According to r2SCAN+rVV10, vacancy-ordered double perovskite Cs2ZrCl6 has a cell volume per atom of 30.5 Å3/atom. When Cs2ZrCl6 (Fm-3m) is measured, the volume is 31.31 Å³/atom (diffraction).
At the BEEF-vdW level, SrTbAl4 [No. 166] shows a cell volume per atom of 21.7 Å3/atom.
According to r²SCAN, Ca2Ir2I [P-6m2] has a cell volume per atom of 26.9 Å3/atom.
According to r2SCAN+rVV10, scheelite-type YVO4 has a cell volume per atom of 11.7 Å3/atom. Experiment gives YVO4 (I41/amd) a volume of 13.28 Å³/atom (diffraction).
At the PBE level, CuZn2Te3 [Cmc21] shows a cell volume per atom of 28.1 Å3/atom.
At the r²SCAN level, USiS [No. 129] shows a cell volume per atom of 20.3 Å3/atom. Experimentally, USiS (P4/nmm) has a volume of 19.59 Å³/atom (diffraction).
According to vdW-DF3-opt2, ThNI [No. 129] has a cell volume per atom of 25.7 Å3/atom.
At the r2SCAN+rVV10 level, Y2GaTaO7 [No. 74] shows a cell volume per atom of 11.9 Å3/atom.